Simulation summary

cubic NaNpF₆ in Fm-3m was studied in r²SCAN (remark: the magnetic order is undecided), where its highest magnetic moment on any atom equals 1.77 μ_B, its J_s equals 0.14 T and its lowest energy among non-FM spin configurations, referenced to FM equals 0.0 meV per magnetic atom.

triclinic Ni₉Ga in P-1 was studied in GGA-PBE, where its highest magnetic moment on any atom equals 0.52 μ_B, its J_s equals 0.43 T, its Fermi-level spin polarization magnitude equals 73 % and its lowest energy among non-FM spin configurations, referenced to FM equals 24 meV per magnetic atom.

monoclinic Na₅Al₂OsO₈ in C2/m was studied in r²SCAN, where its highest magnetic moment on any atom equals 1.38 μ_B, its J_s equals 0.00 T and its lowest energy among non-FM spin configurations, referenced to FM equals -8.7 meV per magnetic atom.

orthorhombic Rb₂KFeF₅ in Ima2 was studied in r2SCAN+U, where its highest magnetic moment on any atom equals 3.46 μ_B, its J_s equals 0.00 T and its lowest energy among non-FM spin configurations, referenced to FM equals -27 meV per magnetic atom.

Within r²SCAN, orthorhombic WMnFeB₂ in Cmmm is found to have a highest magnetic moment on any atom of 2.63 μ_B, a J_s of 0.00 T, a Fermi-level spin polarization magnitude of 0.0 % and a lowest energy among non-FM spin configurations, referenced to FM of -29.8 meV per magnetic atom.

C15 NpFe2 in Fd-3m was studied in GGA-PBE, where its highest magnetic moment on any atom equals 3.09 μ_B, its J_s equals 0.08 T and its Fermi-level spin polarization magnitude equals 69 %. In the lab, NpFe2 (Fd-3m) shows an ordered moment of 1.05 μB (powder, for Fe, 5 K, polarized neutron diffraction in high field) and a saturation moment per atom of 1.127 μB (polycrystal, magnetization).

trigonal UH₂(BH₄) in P-3m1 was studied in GGA-PBE, where its highest magnetic moment on any atom equals 2.05 μ_B, its J_s equals 0.46 T, its Fermi-level spin polarization magnitude equals 100 % and its lowest energy among non-FM spin configurations, referenced to FM equals 0.0 meV per magnetic atom.

tetragonal Mg₂MnO₃ in I4/mmm was studied in r²SCAN, where its highest magnetic moment on any atom equals 4.11 μ_B, its J_s equals 0.00 T and its lowest energy among non-FM spin configurations, referenced to FM equals -94 meV per magnetic atom.

tetragonal K₂V₄O₉ in I-4 was studied in r2SCAN+U (remark: the magnetic order is undecided), where its highest magnetic moment on any atom equals 0.73 μ_B, its J_s equals 0.18 T and its lowest energy among non-FM spin configurations, referenced to FM equals 0.0 meV per magnetic atom.

monoclinic Ni(ClO₂)₂Cl₂ in C2/m was studied in r2SCAN+U, where its highest magnetic moment on any atom equals 1.69 μ_B, its J_s equals 0.00 T and its lowest energy among non-FM spin configurations, referenced to FM equals -68 meV per magnetic atom.

Within r²SCAN, cubic Fe₆GaGe in Fm-3m is found to have a highest magnetic moment on any atom of 2.65 μ_B, a J_s of 1.79 T, a Fermi-level spin polarization magnitude of 8 % and a lowest energy among non-FM spin configurations, referenced to FM of 158 meV per magnetic atom.

orthorhombic VOBr₂ in Imm2 was studied in r2SCAN+U (remark: the magnetic order is undecided), where its highest magnetic moment on any atom equals 0.76 μ_B, its J_s equals 0.13 T and its lowest energy among non-FM spin configurations, referenced to FM equals 0.0 meV per magnetic atom.